Calculated properties

Calculations on AlBNP in P3m1, No. 156 with DFT (PBE) (remark: doubtful) yield an εs of 10.
Experimentally, unstrained CsHgBr3 (Pm-3m) has a volume of 38.42 Å³/atom (diffraction). Calculations on CsHgBr3 in Pm-3m, No. 221 (-3% strain applied along the [111] axis) with WC yield a cell volume per atom of 34 A^3/atom.
Calculations on hexagonal molybdenum phosphide (external pressure of 3 GPa) with DFT (PBEsol) yield a (ρλ)_ab of 12.33 10⁻¹⁶ Ω m² and a bulk resistivity × MFP, c direction of 8.854 10⁻¹⁶ Ω m².
With PBE+D3(BJ), we obtain for In5AlP4As2 in Cm, No. 8 ((001) in-plane biaxial strain of +2%) a me* of 0.04 m_0.
Calculations on MoSeTe in R3m, No. 160 with PBE+D3(BJ) yield a frequency of the lowest Γ-point optical mode (negative values denote imaginary frequencies) of 138.7 cm⁻¹.
Calculations on B2CS in R3m, No. 160 ((11-20) in-plane biaxial strain of -2.4%) with PET-MAD-S 1.6 (machine-learned potential) yield an energy difference ΔE with respect to the unstrained lattice of 14.59 meV/atom and a mean in-plane stress (negative in compression) of -11.38 GPa.
Calculations on HfZrSn2O8 in P-4m2, No. 115 with DFT (PBEsol) yield a frequency of the lowest Γ-point optical mode (negative values denote imaginary frequencies) of 38.61 cm⁻¹, an average ε∞ of 4.200, a directionally averaged long-wavelength refractive index of 2.049 and an extraordinary minus ordinary refractive index of 0.010.
Calculations on a two-dimensional (2D) nanosheet of CdI2 (cadmium iodide) (under an in-plane biaxial strain of -1%) with DFT (r2SCAN) yield a mean nearest-neighbor separation of 3.004 Å, a vertical height h between the lowest and highest atoms of 3.474 Å, a distance from iodine to the closest atom in its first coordination shell of 3.004 Å and a longest I–X distance (X = first-shell neighbor) of 3.004 Å.
With MACE-MPA-0 (machine-learned potential), we obtain for Y2TlGaO6 in R3 (remark: without LO-TO splitting) a top zone-centre optical mode of 561 cm⁻¹.
Calculations on MoGe2 in Pnma (-1.5% biaxial strain in the (001) plane) with SevenNet-0 (machine-learned potential) yield an energy difference ΔE with respect to the unstrained lattice of 5.604 meV/atom and a mean in-plane stress (negative in compression) of -3.716 GPa.
Calculations on PtPb4 in Ccce, No. 68 with DFT (PBEsol) yield a crystal density of 12.69 g/cm³, a mean nearest-neighbor separation of 2.877 Å, a cell length a of 6.662 Å, a cell length b of 12.09 Å, a unit-cell parameter c of 6.657 Å and a ⟨d⟩ from the Pb site to its 2 NNs of 2.886 Å.
With DFT (PBEsol), we obtain for MgZn2 in Fd-3m, No. 227 (constrained to the MgCu2 lattice) a mean nearest-neighbor separation of 2.595 Å and a ⟨d⟩ from the Zn site to its 6 NNs of 2.454 Å.
Calculations on Ti4CN3 in C2/m (-1.2% biaxial strain in the (001) plane) with PET-OMat-S (machine-learned potential) yield a cell volume per atom of 10 A^3/atom.
With SevenNet-l3i5+D3(BJ) (machine-learned potential), we obtain for WMoS2Se2 in P-6m2 a bulk modulus B0 of 58 GPa.
Calculations on KLaScTaO6 in P4mm with r²SCAN+rVV10 (remark: doubtful: it includes the strain energy of another functional's geometry) yield an enthalpy of formation of -3.4 eV/atom.
With RPBE, we obtain for AgNiCu2 in P4mm, No. 99 an avg. Fermi velocity vF of 5.212 10⁵ m/s.
Calculations on WMo2S6 in Cm, No. 8 (uniaxial strain ∥ [010]: +1.5%, transverse dimensions constant) with PBE+D3(BJ) yield an energy difference ΔE with respect to the unstrained lattice of 2.621 meV/atom and a uniaxial tensile stress (negative in compression) of 3.408 GPa.
Calculations on Ca2Co3P4 in I4/mmm, No. 139 with DFT (PBE) yield an enthalpy of formation of -0.7 eV/atom.
With DFT (PBE), we obtain for TiSi3O8 in C2, No. 5 an enthalpy of formation of -2.7 eV/atom.
Calculations on MgCdS2 in P3m1 (-2% uniaxial strain along [11-20]) with CHGNet 0.3.0 (machine-learned potential) yield an energy difference ΔE with respect to the unstrained lattice of 0.726 meV/atom and a uniaxial tensile stress (negative in compression) of -0.465 GPa.
Calculations on Li2NbAsO6 in R3, No. 146 with PBE0@PBE yield a theoretical bandgap of 5.4 eV.
With DFT (PBE), we obtain for Ag2InTaO5 in P4mm, No. 99 a cell volume per atom of 15 A^3/atom.
Calculations on ScTaV2Re2 in Imm2, No. 44 (external pressure of 4 GPa) with DFT (PBEsol) yield a cell length a of 5.051 Å, a cell length b of 5.127 Å, a unit-cell parameter c of 7.166 Å, a crystal density of 12.53 g/cm³, a mean nearest-neighbor separation of 2.674 Å and a distance from rhenium to the closest atom in its first coordination shell of 2.538 Å.
Calculations on Co3Cu2 in C2/m, No. 12 ((100) in-plane biaxial strain of +0.8%) with DFT (PBEsol) yield a DOS within ~0.2 eV of EF of 1.031 states/eV per atom, a spin polarization ratio near the Fermi energy of -68.38 %, a maximum site-projected spin moment of 1.622 μ_B, an energy difference ΔE with respect to the unstrained lattice of 0.716 meV/atom and a mean in-plane stress (negative in compression) of 1.752 GPa.
Calculations on CuBi2LaSe5 in P3m1, No. 156 (constrained to the CuBi2InSe5 lattice) with PBE+D3(BJ) (remark: doubtful) yield a theoretical lowest direct band-gap energy E_dir of 0.296 eV.
With BLYP, we obtain for Pb2TiNbO6 in P4/mmm, No. 123 a DOS within ~0.2 eV of EF of 0.272 states/eV per atom.
With DFT (PBEsol), we obtain for Pb6S5Se in P-3m1, No. 164 a c33 of 84.30 GPa, a c44 of 50.21 GPa, a Poisson's ratio (Voigt–Reuss–Hill average) of 0.266, a vL (polycrystal) of 3.600 km s⁻¹, a polycrystalline transverse sound velocity of 2.033 km s⁻¹ and a ΘD (elastic) of 226.8 K.
Calculations on TaNb4CN4 in P-6m2, No. 187 with DFT (PBE) yield an enthalpy of formation of -1.0 eV/atom.
Calculations on PbZnTe2 in P-4m2, No. 115 (constrained to the CdZnTe2 lattice) with MACE-MPA-0 (machine-learned potential) (remark: without LO-TO splitting) yield a top zone-centre optical mode of 202 cm⁻¹.
As measured, AuI (P42/ncm) has a = 4.36 Å (AuI type, tetragonal) and a density of 8.25 g/cm³ (293 K, pycnometry). With PBE+D3(BJ), we obtain for AuI in P42/ncm a cell length a of 4.270 Å and a crystal density of 8.564 g/cm³.
Calculations on Al3As2Sb in P3m1 with DFT (PBEsol) yield a directionally averaged hole effective mass (harmonic mean) of 0.227 m_0, a shear modulus (VRH average) of 35.02 GPa, a polycrystalline Young's modulus (Hill) of 88.89 GPa, a c11 of 116.6 GPa and a c12 of 40.07 GPa.
Measurements on SiO2 (P43212) find a formation enthalpy of -909.5 kJ/mol (α-cristobalite, 298 K). With PBE+D3, we obtain for alpha-cristobalite SiO2 in P43212 (remark: doubtful: it includes the strain energy of another functional's geometry) an enthalpy of formation of -2.7 eV/atom.